First-principles data

KGdIr$_2$Se$_6$ [P4/mmm] by revPBE+U => calculated electronic band gap 0.00 eV
CuAl2-type Zr$_2$Fe, uniaxial strain ε = +1.5% along [100] by SCAN => calculated electronic band gap 0.00 eV; vs experiment: unstrained Zr2Fe (I4/mcm): band gap 0 eV (a metal, no gap)
HfZr2SnO8 [I-4] by HSE06@PBE => calculated electronic band gap 5.53 eV
Li$_2$AuSn [F-43m], at 6 gigapascals by PBEsol+D3(BJ) => calculated electronic band gap 0.00 eV
rocksalt GaTe by optB88-vdW => calculated electronic band gap 0.00 eV; vs experiment: GaTe (phase not stated): band gap 1.65 eV (direct)
GeSi$_{14}$C [P3m1] by r²SCAN => calculated electronic band gap 0.00 eV
Ga$_2$AlN$_3$ [P3m1], ordered P3m1 structure with 17% unlike-atom pairs by r2SCAN+rVV10 => calculated electronic band gap 2.79 eV; vs experiment: Ga2AlN3 (alloy, P63mc): band gap 4.09 eV (film, photoluminescence peak)
rutile GeO$_2$ [P4$_2$/mnm] by HSE => calculated electronic band gap 3.57 eV; vs experiment: band gap 4.68 eV (rutile)
BSb [F-43m] by LDA => calculated electronic band gap 0.71 eV
LiCaAlF$_6$ (LiCAF), (0001)-plane biaxial strain: -1.5% by LDA => calculated electronic band gap 7.63 eV; vs experiment: unstrained LiCaAlF6 (P-31c): optical gap 11.07 eV (VUV absorption edge at 112 nm)
Ir3Ge7-type Mo$_3$Sb$_7$, at 4 gigapascals by WC => calculated electronic band gap 0.00 eV
CaSiO$_3$ [Pm-3m], same cell size and shape as PbSiO$_3$ by GW (G0W0@LDA) => calculated electronic band gap 3.81 eV
Sc$_2$YN$_3$ [I4/mmm], (001)-plane biaxial strain: -0.8% by GGA-PBEsol => calculated electronic band gap 0.00 eV
CaNi$_2$Si$_2$ [I4/mmm] by LAK => calculated electronic band gap 0.00 eV
LaScInBiO$_6$ [Pm] by GGA-PBEsol => calculated electronic band gap 2.02 eV
Li$_4$AgCl$_5$ [I4/mmm] by WC => calculated electronic band gap 1.66 eV
ordered In$_{0.5}$Ga$_{0.5}$S, isolated sheet, under an in-plane biaxial strain of -0.5% by RPBE => calculated electronic band gap 1.75 eV
ThSb$_2$ [P4/nmm] by r2SCAN+SOC => calculated electronic band gap 0.00 eV
NaHF$_2$ [R-3m], uniaxial strain ε = -2.4% along [0001] by HSE06@PBE => calculated electronic band gap 9.01 eV
LuTaO4 [P-4m2] by LDA => calculated electronic band gap 2.01 eV
Cd4SSeTe2 [Pm], biaxial ε∥ = -2.4%, (001) plane by HSE => calculated electronic band gap 0.68 eV
Mg$_3$CdZn$_2$O$_6$ [Cm], +2% (001) biaxial strain, out-of-plane dimension fixed by LAK => calculated electronic band gap 1.91 eV
YLuO$_3$ [P3m1], uniaxial strain ε = +0.8% along [0001] by GW (G0W0@PBE) (remark: doubtful: the result may have an error that comes from the set-up or the analysis) => calculated electronic band gap 4.42 eV
α-NaOH [Cmcm] by HSE06@PBE => calculated electronic band gap 4.58 eV
CoNiSi4 [R-3m], -0.8% biaxial strain in the (0001) plane by GGA-PBEsol => calculated electronic band gap 0.00 eV
AuI$_2$Cl [Cmcm], at 1.5 gigapascals by PW91 (remark: doubtful: the gap is so narrow that the bands may be crossed or inverted) => calculated electronic band gap 0.09 eV
Zn4OsN4 [P-43m] by GGA-PBE => calculated electronic band gap 0.00 eV
AlB2N3 [Cm], at 4 GPa by HSE06@PBE => calculated electronic band gap 3.68 eV
LaTaN2F2 [Cmc21], +3.38% shear strain between [001] and [010] by GGA-PBE => calculated electronic band gap 2.33 eV
SnAl2GeO6 [R3], -1.2% biaxial strain in the (0001) plane by PBE0@PBE => calculated electronic band gap 3.21 eV
CaPbSn2O6 [Amm2] by WC => calculated electronic band gap 0.97 eV
CdGa2Se4 [C2] by GLLB-SC => calculated electronic band gap 2.53 eV; vs experiment: CdGa2Se4 (defect chalcopyrite, I-4): band gap 2.43 eV (298 K)